Calculated properties

When Ag2TlGaSSe3 [P1] is calculated with rev-vdW-DF2 (remark: doubtful: it includes the strain energy of another functional's geometry), the E_form is -0.29 eV/atom. As measured, ZnS (F-43m) has a highest zone-centre phonon of 276.9 cm⁻¹ (inelastic neutron scattering at room temperature). We ran Stillinger-Weber (force field) on ZnS [R3m] (remark: without LO-TO splitting) and found that its highest Γ-point phonon frequency is 474 cm^-1. When PbZn3Se2Te2 [R3m] is calculated with PET-OMat-S (machine-learned potential), the average volume per atom is 29.8 Å^3/atom. We ran HISS on ZnIn2HfO6 [R3] (using the ZnIn2GeO6 cell parameters) and found that its calculated minimum direct energy gap is 5.476 eV.